DFT results

When CdSSeSn (Pm, #6) is calculated with rev-vdW-DF2, the cell volume per atom is 24.2 A^3/atom.

We ran DFT (PBEsol) on ordered ZnS₀.₅Se₀.₅ (P-4m2, #115) (-0.8% (001) biaxial strain) and found that its cell volume per atom is 20.6 A^3/atom.

We ran DFT (r2SCAN) on Al₂LaO₆Y (P4/mmm, #123) and found that its cell volume per atom is 10.4 A^3/atom.

When TiS2 (P-3m1) is calculated with r2SCAN+rVV10, the cell volume per atom is 19.2 A^3/atom. When TiS2 (P-3m1) is measured, the volume is 18.96 Å³/atom (diffraction).

When O₆Si₂Zr (C2/c, #15) is calculated with MACE-MPA-0 (machine-learned potential), the cell volume per atom is 13.3 A^3/atom.

We ran DFT-LDA on wurtzite gallium nitride and found that its cell volume per atom is 11.2 A^3/atom. Experiment gives it a volume of 11.52 Å³/atom (diffraction).

We ran DFT (PBEsol) on C₅Si₅SnZr (Cm, #8) and found that its cell volume per atom is 12.7 A^3/atom.

We ran PET-OMat-S (machine-learned potential) on Sc₅Sn₃ (P6₃/mcm, #193) and found that its cell volume per atom is 23.6 A^3/atom. Experimentally, it has a volume of 22.85 Å³/atom (diffraction).

When cesium tetrachlorochromate(II) (Cs₂CrCl₄) (I4/mmm, #139) is calculated with DFT (PBEsol), the cell volume per atom is 29.8 A^3/atom.

When Ge₅Sn (I-4m2, #119) is calculated with DFT (r2SCAN), the cell volume per atom is 24.8 A^3/atom.

When AlGaP2 (Ima2) is calculated with GFN1-xTB (tight binding), the cell volume per atom is 21.9 A^3/atom.

When CuTiF6 (P-1) is calculated with MACE-MPA-0 (machine-learned potential), the cell volume per atom is 14.7 A^3/atom.